Computed values

Ir$_2$Al$_2$Ge in P-3m1 by r²SCAN (remark: without LO-TO splitting) → highest phonon wavenumber at q = 0 (without LO–TO splitting) 362 cm-1
PbFCl-type lanthanum fluoride selenide by LDA (remark: without LO-TO splitting) → highest phonon wavenumber at q = 0 (without LO–TO splitting) 304 cm-1
Sb3Se2 in R-3m by HSE06 (remark: without LO-TO splitting) → highest phonon wavenumber at q = 0 (without LO–TO splitting) 188 cm-1
ordered MgS$_{0.5}$Se$_{0.5}$ in R-3m by r²SCAN (remark: without LO-TO splitting) → highest phonon wavenumber at q = 0 (without LO–TO splitting) 350 cm-1
Ra2LaFeO6 in Fm-3m by r²SCAN (remark: not the ground state; without LO-TO splitting) → highest phonon wavenumber at q = 0 (without LO–TO splitting) 679 cm-1
SrZrPbO5 in P-1, on the lattice of CaZrPbO5 by r²SCAN (remark: without LO-TO splitting) → highest phonon wavenumber at q = 0 (without LO–TO splitting) 756 cm-1
ordered Be$_2$Zr$_{0.5}$Ti$_{0.5}$ in Immm, (001) in-plane biaxial strain of -1% by HSE06 (remark: without LO-TO splitting) → highest phonon wavenumber at q = 0 (without LO–TO splitting) 629 cm-1
Rb2CaI3Cl in Immm by r²SCAN (remark: without LO-TO splitting) → highest phonon wavenumber at q = 0 (without LO–TO splitting) 285 cm-1
RbKCaH4 in I4mm by LDA (remark: without LO-TO splitting) → highest phonon wavenumber at q = 0 (without LO–TO splitting) 1279 cm-1
Ba$_3$V$_2$O$_8$ (barium orthovanadate) in R-3m, P = 4 GPa by PBEsol (remark: without LO-TO splitting) → highest phonon wavenumber at q = 0 (without LO–TO splitting) 876 cm-1
Li$_2$Al in Cmmm by PET-OMAD-S (machine-learned potential) (remark: without LO-TO splitting) → highest phonon wavenumber at q = 0 (without LO–TO splitting) 385 cm-1
IrRuCu$_2$Al$_4$ in P3m1 by PET-OMat-S (machine-learned potential) (remark: without LO-TO splitting) → highest phonon wavenumber at q = 0 (without LO–TO splitting) 370 cm-1
cubic barium fluoride in Fm-3m, (110) in-plane biaxial strain of +1.6% by PBEsol (remark: without LO-TO splitting) → highest phonon wavenumber at q = 0 (without LO–TO splitting) 240 cm-1; vs experiment: unstrained BaF2 (fluorite, Fm-3m): highest zone-centre phonon 240.9 cm⁻¹ (single crystal, 300 K, Raman spectroscopy)
Hf2Si in I4/mcm by PBEsol (remark: without LO-TO splitting) → highest phonon wavenumber at q = 0 (without LO–TO splitting) 353 cm-1
Pb4SSe2Te in R3m by rev-vdW-DF2 (remark: without LO-TO splitting) → highest phonon wavenumber at q = 0 (without LO–TO splitting) 214 cm-1
SrO$_4$Br$_2$ in Ccce by rVV10 (remark: without LO-TO splitting) → highest phonon wavenumber at q = 0 (without LO–TO splitting) 685 cm-1
LaYNiCu in Amm2 by PET-OMat-S (machine-learned potential) (remark: without LO-TO splitting) → highest phonon wavenumber at q = 0 (without LO–TO splitting) 159 cm-1
ScAgCd$_2$ in Fm-3m by LDA (remark: without LO-TO splitting) → highest phonon wavenumber at q = 0 (without LO–TO splitting) 222 cm-1
MgCd$_2$S$_3$ in I-4m2, [001] axis strained uniaxially by +1.5% by PBEsol (remark: without LO-TO splitting) → highest phonon wavenumber at q = 0 (without LO–TO splitting) 350 cm-1
BaSrAg2S2Se in Cm by r²SCAN (remark: without LO-TO splitting) → highest phonon wavenumber at q = 0 (without LO–TO splitting) 250 cm-1
NaO3 in Imm2 by r²SCAN (remark: without LO-TO splitting) → highest phonon wavenumber at q = 0 (without LO–TO splitting) 1095 cm-1
SrCuSF in P4/nmm by r²SCAN (remark: without LO-TO splitting) → highest phonon wavenumber at q = 0 (without LO–TO splitting) 330 cm-1
NaAlPb$_2$O$_6$ in R3 by r²SCAN (remark: without LO-TO splitting) → highest phonon wavenumber at q = 0 (without LO–TO splitting) 626 cm-1
CdZn3S3Te in P3m1 by PET-MAD-S 1.6 (machine-learned potential) (remark: without LO-TO splitting) → highest phonon wavenumber at q = 0 (without LO–TO splitting) 332 cm-1
Y$_2$PdCuAl$_4$ in Amm2 by PBEsol (remark: without LO-TO splitting) → highest phonon wavenumber at q = 0 (without LO–TO splitting) 361 cm-1
AuAsTe$_4$ in C2/m by HSE06 (remark: without LO-TO splitting) → highest phonon wavenumber at q = 0 (without LO–TO splitting) 157 cm-1
TiRh$_2$In in Fm-3m by PBEsol+D3(BJ)-ATM (remark: without LO-TO splitting) → highest phonon wavenumber at q = 0 (without LO–TO splitting) 214 cm-1
CaPbCdO$_2$ICl in Cm by PBEsol (remark: without LO-TO splitting) → highest phonon wavenumber at q = 0 (without LO–TO splitting) 493 cm-1
NbIr$_5$Al$_4$ in P4/mmm by PET-OMAD-S (machine-learned potential) (remark: without LO-TO splitting) → highest phonon wavenumber at q = 0 (without LO–TO splitting) 419 cm-1
Cu$_2$VS$_4$ in P-42m, (001) in-plane biaxial strain of +1.6% by rVV10 (remark: without LO-TO splitting) → highest phonon wavenumber at q = 0 (without LO–TO splitting) 438 cm-1
MgGeP2 in I-42d, +2% biaxial strain in the (100) plane by PBEsol (remark: without LO-TO splitting) → highest phonon wavenumber at q = 0 (without LO–TO splitting) 372 cm-1
CdHg$_4$STe$_4$ in Imm2 by r²SCAN (remark: without LO-TO splitting) → highest phonon wavenumber at q = 0 (without LO–TO splitting) 228 cm-1